First-principles data

the manganese tantalum nitride MnTaN2 (Cmcm) was studied in r2SCAN+rVV10, where its D_calc equals 10.67 g cm⁻³, its energy relative to competing phases equals 80 meV/atom, its atomisation energy per atom equals 6.33 eV/atom and its density of states at the Fermi energy equals 0.13 per eV per atom.
The (101) surface of lanthanum nickel silicide LaNiSi (I4_1md) (NM calculation) was studied in DFT (r2SCAN), where its specific surface energy equals 1.33 J/m².
a pyrochlore Ge2O7Y2(331) slab (Fd-3m) was studied in DFT (r2SCAN) (remark: may be polar), where its specific surface energy equals 1.62 J/m².
Within DFT (r2SCAN), the (110) surface of Ni3CuZn4 intermetallic (I4/mmm) (NM calculation) is found to have a specific surface energy of 1.76 J/m².
the titanium sulfide Ti15S28 (P-3) was studied in r2SCAN+rVV10, where its D_calc equals 3.31 g cm⁻³, its energy relative to competing phases equals -3 meV/atom, its atomisation energy per atom equals 5.27 eV/atom and its density of states at the Fermi energy equals 0.39 per eV per atom.
Within hybrid DFT (HSE06), CdN4Si2Zn (Pc) is found to have a formation energy of -0.72 eV/atom.
Within DFT (r2SCAN), MnAuHg intermetallic (I4mm) is found to have a D_calc of 13.77 g cm⁻³, an energy relative to competing phases of 114 meV/atom, an atomisation energy per atom of 2.48 eV/atom and a density of states at the Fermi energy of 0.24 per eV per atom.
a Hg2In4S11SeSn2(001) slab (C2/m) was studied in r2SCAN+rVV10, where its specific surface energy equals 0.39 J/m².
Fe4Al3 intermetallic (I4/mmm) was studied in DFT (r2SCAN), where its formation energy equals -0.20 eV/atom.
Within hybrid DFT (HSE06), the copper niobium oxide CuNbO3 (C2/m) is found to have a computed minimum vertical gap between the valence and conduction bands of 2.25 eV and a bandgap calculated with spin–orbit coupling (SOC) of 2.20 eV. When CuNbO3 (C2/m) is measured, the smallest direct gap is 2.09 eV (powder, diffuse reflectance) and the band gap is 2.0 eV.
a B3 BeTe(110) slab (slab: large) was studied in the study of adsorption in HSE06 (starting from r2SCAN+rVV10's structures), where its adsorption energy E_ads of CO calculated with the HSE06 hybrid functional equals -0.71 eV.
the thallium palladium sulfide Tl2Pd3S4 (Fmmm) was studied in DFT (r2SCAN), where its formation energy equals -0.46 eV/atom.
the magnesium hafnium rhenium boride Mg16Hf15ReB64 (P6/mmm) was studied in DFT (r2SCAN), where its D_calc equals 6.99 g cm⁻³, its energy relative to competing phases equals 33 meV/atom, its atomisation energy per atom equals 6.06 eV/atom and its density of states at the Fermi energy equals 0.14 per eV per atom.
Within DFT (PBEsol), the (001) surface of Cr4ZrN5 (I4/m) is found to have a specific surface energy of 1.24 J/m².
Within r2SCAN+rVV10, beta-In2Se3 is found to have a formation energy of -0.66 eV/atom. When In2Se3 (phase not stated) is measured, the formation enthalpy is -345.6 kJ/mol, or -0.7164 eV/atom (298 K).
the copper oxide Cu9O2 (Immm) was studied in DFT (r2SCAN), where its V/N equals 11.6 Å³ per atom.